First-principles data

rhombohedral perovskite AlPrO3 was studied in r2SCAN+D3, where its single-crystal elastic constant C33 equals 442 GPa, its single-crystal elastic constant C44 equals 133 GPa and its single-crystal elastic constant C66 equals 116 GPa. As measured, InNbO4 (P2/c) has a volume of 11.96 Å³/atom (diffraction). Within PBEsol, at 300 K with vibrations, on the crystal relaxed again in that, InNbO4 [P2/c] is found to have a volume of 12.1 Å³/atom. Experiment gives HfAu2 (I4/mmm) a = 3.527, c = 8.663 Å (MoSi2 type). Within revTPSS, HfAu2 [I4/mmm] is found to have a cell length a of 3.514 Å and a c-axis length of 8.707 Å. Within AM05, LaB4 [#127] is found to have an enthalpy of formation of -0.58 eV per atom. Within RPBE, orthorhombic perovskite OsNaO3 is found to have an enthalpy of formation of -1.10 eV per atom. Experiment gives RbBr (Fm-3m) an electronic permittivity of 2.34. Within PBE, rocksalt RbBr is found to have an optical permittivity ε_opt of 2.46. Experimentally, MgCu2SiS4 (Pmn21) has a = 7.563, b = 6.448, c = 6.179 Å (single crystal, single-crystal X-ray diffraction, on the paper's own axes). Within PBEsol, MgCu2SiS4 [#31] is found to have a cell length a of 7.518 Å, a cell length b of 6.347 Å and a c-axis length of 6.131 Å. When ZnCs2Ge3Te8 (P212121) is measured, the band gap is 1.07 eV (orthorhombic). Within optB86b-vdW, ZnCs2Ge3Te8 [#19] is found to have a theoretical E_g^dir of 0.39 eV.